Calculated properties

AgAl3 in P4/nmm, No. 129, (100)-oriented surface, 5.7-Å-thick slab by r2SCAN+D4 => electron work function 4.10 eV
Ba2BiNbO6 in R3, No. 146, neutral Nb self-interstitial, cell size N_atoms = 30 by DD-RSH-CAM (remark: doubtful) => net spin magnetic moment per cell 0.500 Bohr magnetons, maximum site-projected spin moment 0.204 Bohr magnetons
PtAg4 in I4/m, No. 87 by PBEsol => volume per atom 16.2 A^3/atom
SnSi4 in C2/c, As substituting for Si (site 2 of 4), 1 in 24 by optB88-vdW (remark: doubtful: it includes the strain energy of another functional's geometry) => ΔE_sub 0.23 eV
Tl3Cu3Ta2S8 in P1, No. 1, Se-for-S substitution (site 1 of 4), 1 in every 16 substituted by HSE06 => ΔE_sub 0.20 eV
Hf3Zr4CN6 in P1, No. 1, neutral N vacancy (site 1 of 6), cell size N_atoms = 28 by r2SCAN => mean outward relaxation of the nearest neighbours around the defect 0.036 Å, maximum atomic displacement in the host lattice 0.061 Å
WCoGe2Si2 in P4/mmm, neutral Ge vacancy, 24-atom cell by r2SCAN => mean outward relaxation of the nearest neighbours around the defect -0.045 Å, maximum atomic displacement in the host lattice 0.541 Å
Ba7GaBi2O2 in I4/mmm, (001) surface, 14.4 Å film by r2SCAN => mean distance to the closest neighbouring atom 2.967 Å, film thickness measured between the outermost atomic centers 11.36 Å, closest atom–atom distance 2.683 Å
BiTeO4 in P1 by HSE06 => computed largest spacing between adjacent energy levels near the Fermi level 3.854 eV, computed occupied-unoccupied gap 3.854 eV
TaVO5 in Pnma, C substituting for O (site 3 of 4), 1 in 20 by HSE06 => unit-cell edge length a 11.97 Å, unit-cell parameter b 5.545 Å, cell parameter along the c axis 7.002 Å, mean shortest interatomic distance from the doping site 1.861 Å, ΔV/V (per-atom volumes) 1.561 %
Ti2FeIn in P4/mmm, (110) surface, 6.1 Å film by r2SCAN => electron work function 4.37 eV
BaSbSe2F in P21/c by HSE06+D3 => volume per atom 28.1 A^3/atom [experimental value: BaSbSe2F (P-1): volume 26.88 Å³/atom (293 K, diffraction)]
CuSnBiTe3 in P2_1/m, No. 11, (010)-oriented surface, 8.5-Å-thick slab by r2SCAN+SOC => ionization potential 4.89 eV
LaRu2Sb2 in I4/mmm, No. 139, (101)-oriented surface, 12.3-Å-thick slab by N12 => near-Fermi-level density of states (DOS, window half-width ≈ 0.2 eV) 0.808 states/eV per atom
Sc4Li2Al3Ga in Amm2, No. 38 by PBEsol => near-Fermi-level density of states (DOS, window half-width ≈ 0.4 eV) 0.752 states/eV per atom, maximum zone-centre phonon frequency ω_max of the modelled cell 443.9 1/cm, enthalpy of mixing ΔH_mix from the P4/mbm end members Sc2LiGa2 and Sc2LiAl2 0.913 meV per atom
Zr6PdSn2 in P31m, No. 157, Sb-for-Sn substitution, 1 in every 6 substituted by HSE06 => near-Fermi-level density of states (DOS, window half-width ≈ 0.4 eV) 0.663 states/eV per atom